## TaP (tantalum monophosphide) (#187)
PBE results
volume: 15.9 Å³/atom

## Se (Pbam)
PBE+D3(BJ) results
volume: 22.2 Å³/atom
experiment: Se (P21/c): volume = 30.28 Å³/atom (diffraction)

## HfS3 (hafnium trisulphide) (#11), (001) plane strained biaxially by +3%
SevenNet-l3i5+D3(BJ) (machine-learned potential) results
volume: 20.6 Å³/atom

## ε-iron monosilicide (#198)
optB88-vdW results
volume: 11.2 Å³/atom

## LaNbO4 (lanthanum orthoniobate) (#115)
PBE results
volume: 12.8 Å³/atom
experiment: LaNbO4 (C2/c): volume = 13.95 Å³/atom (diffraction)

## PbCl2-type strontium difluoride
LDA results
volume: 13.8 Å³/atom
experiment: SrF2 (Fm-3m): volume = 15.54 Å³/atom (diffraction)

## MgZnO2 (Ima2)
PBEsol results
volume: 11.9 Å³/atom

## zinc-blende SiGe (#216), (001) plane strained biaxially by +0.5%
r2SCAN results
volume: 21.5 Å³/atom

## InGaAs2 (#156), (0001) plane strained biaxially by -1.5%
PBE results
volume: 26.1 Å³/atom

## Ru4GeSn3 (#146)
SevenNet-l3i5 (machine-learned potential) results
volume: 17.2 Å³/atom

## GeBi2Sb2Te7 (#164), -3% uniaxial strain parallel to [11-20]
rev-vdW-DF2 results
volume: 32.0 Å³/atom

## CoPt2NiSi4 (Pm), -3% biaxial strain in the (010) plane
PBEsol results
volume: 12.9 Å³/atom

## Sc2O2Se (#119)
LDA results
volume: 15.4 Å³/atom

## CaCu3Zn2 (#65), (010) plane strained biaxially by -2%
WC results
volume: 15.1 Å³/atom

## MgAlCH (#123), +1.5% uniaxial strain parallel to [110]
RPBE results
volume: 10.4 Å³/atom

## GePb3C4 (#25)
LDA results
volume: 15.8 Å³/atom

## SrCaRuO4 (#107)
MACE-MPA-0 (machine-learned potential) results
volume: 13.4 Å³/atom

## Zr2TiSiO8 (#119)
PBE results
volume: 11.9 Å³/atom

## NbVSi4 (#22), under 2.5 GPa
MACE-MPA-0 (machine-learned potential) results
volume: 13.5 Å³/atom

## LiNbSe3 (#167), under 4 GPa
r2SCAN results
volume: 21.4 Å³/atom

## Ga2AlN3 (#8), (001) plane strained biaxially by +0.75%
PBE results
volume: 11.5 Å³/atom

## Zn2SSe (#160)
Stillinger-Weber (force field) results
volume: 21.4 Å³/atom

## α-AuTi3 (#221)
r2SCAN results
volume: 16.7 Å³/atom
experiment: volume = 17.83 Å³/atom (diffraction)

## Sr2TiNbO6 (#123)
PBEsol results
volume: 12.4 Å³/atom

## W2MoTaN4 (#156), -2.4% uniaxial strain parallel to [1-100]
PBEsol results
volume: 10.0 Å³/atom

## Janus SnSSe, +2.4% uniaxial strain parallel to [11-20]
PET-MAD-S 1.6+D3(BJ) (machine-learned potential) results
volume: 24.6 Å³/atom

## cotunnite hafnium dioxide (#62), under 3 GPa
PBE results
volume: 9.9 Å³/atom
experiment: HfO2 (P21/c) at ambient pressure: volume = 11.53 Å³/atom (diffraction)

## Dy2O2Te (dysprosium oxide telluride) (#139)
PBE results
remark: doubtful: the run may have ended in a false, metastable or unconverged electronic or spin state
volume: 19.8 Å³/atom
experiment: volume = 19.09 Å³/atom (diffraction)

## rock-salt vanadium monocarbide
SCAN results
volume: 8.9 Å³/atom
experiment: volume = 9.14 Å³/atom (diffraction)

## tetragonal potassium hexachlorostannate(IV) (#128)
r2SCAN results
volume: 27.9 Å³/atom
experiment: volume = 27.61 Å³/atom (diffraction)

## Co2IrPd2Si5 (#99)
PBEsol results
volume: 12.3 Å³/atom

## Hf2ZrTiO8 (#25), under 10 GPa
PBE results
volume: 10.5 Å³/atom